Simulation summary

crystal	symmetry	case	functional	remark	result	experiment
CaPd2Sb	R-3m	-	DFT-HSE06	-	density of states within about 0.2 eV of the Fermi level 0.390 states/eV per atom; mean Fermi velocity 6.849 10⁵ m/s	-
Co2NiGe2	R3m	pressurized to 12 GPa	DFT-r2SCAN	-	lattice constant a 3.825 Å; lattice constant c 13.12 Å; density 9.642 g/cm³; mean distance to the nearest neighbour 2.323 Å; shortest distance from Co to its first shell of neighbours 2.300 Å; longest distance from Co to its first shell of neighbours 2.944 Å	-
In3GaAl2Sb6	P-4m2	-	DFT-PBEsol	-	energy of formation -0.08 eV/atom	-
Cd2Pb2SSe3	P3m1	-	LAK	-	mean electron mass 0.31 m_e	-
SnPt4S3Se7	P3m1	-	r2SCAN+rVV10	without LO-TO splitting	top optical phonon 318 cm-1	-
RbBa2TlI6	R3	-	PBEsol+D3	doubtful: it includes the strain energy of another functional's geometry	energy of formation -1.88 eV/atom	-
L21-Ni2TiAl	-	-	DFT-HSE06	-	lowest optical phonon at the zone centre (negative if imaginary) 72.62 cm⁻¹	-
CaMgSi	P4/nmm	-	DFT-HSE06	-	computed band gap 0.47 eV	CaMgSi (Pnma): band gap = 0.26 eV (photoemission)
CaClI	C2/m	-	HSE06+D3	-	shortest distance from I to its first shell of neighbours 3.135 Å; longest distance from I to its first shell of neighbours 3.148 Å	-
GaAl3N3P	Amm2	at 10 GPa	DFT-r2SCAN	-	longest distance from N to its first shell of neighbours 1.984 Å; change in volume -5.508 %	-
Gd3GaO6	Cm	-	DFT-PBEsol	-	computed band gap 2.41 eV	-
PbSn4SeTe4	I4mm	-	DFT-r2SCAN	-	volume 32.3 Å³/atom	-